At the HSE06 level, B2KO6V in Cc shows a calculated lowest direct bandgap of 4.04 eV. At the HSE06 level, K3TaS4 in I-43m shows a calculated lowest direct bandgap of 3.51 eV, a density of 2.96 g/cm³ and a signed distance to the hull of all other phases (positive above) of 35 meV per atom. According to r2SCAN+U, AuF6Mn in P-1 has a calculated lowest direct bandgap of 1.48 eV. At the r²SCAN level, Na2O10Rb3Y5 in P-1 shows a calculated lowest direct bandgap of 4.25 eV. According to HSE06, LuS2Tl in P-3m1 has a calculated lowest direct bandgap of 2.96 eV. According to r2SCAN+rVV10, Co3H3O12Te2 in P1 has a calculated lowest direct bandgap of 0.27 eV. According to r2SCANh, O4Rb4Sn in P-1 has a calculated lowest direct bandgap of 3.71 eV, a calculated band gap in the presence of spin-orbit coupling of 3.65 eV, a density of 4.31 g/cm³ and a signed distance to the hull of all other phases (positive above) of -79 meV per atom. According to HSE06, MnGa2Se4 (manganese gallium selenide) in I-42m has a calculated lowest direct bandgap of 1.98 eV. Experiment gives MnGa2Se4 (defective chalcopyrite, I-4) a band gap of 2.67 eV (single crystal, 0 K, temperature-dependent optical absorption). According to r2SCAN+U, LiNi3O4 in C2/m has a calculated lowest direct bandgap of 0.65 eV. According to r2SCAN+rVV10, IrOF4 in C2/c has a calculated lowest direct bandgap of 0.80 eV. According to HSE06, CoScTe in F-43m has a calculated lowest direct bandgap of 1.74 eV. At the r²SCAN level, BiLu3O6 in Ibca shows a calculated lowest direct bandgap of 3.26 eV. At the HSE06 level, Cs2P4SiZn3 in C222 shows a calculated lowest direct bandgap of 1.28 eV. According to r²SCAN, AsBO3 in R3 has a calculated lowest direct bandgap of 5.42 eV. According to HSE06, rhombohedral double perovskite Ba2BiO6Sb has a calculated lowest direct bandgap of 4.01 eV. At the r2SCANh level, Li2MgS2 in P-3m1 shows a calculated lowest direct bandgap of 5.17 eV, a density of 2.12 g/cm³ and a signed distance to the hull of all other phases (positive above) of 22 meV per atom.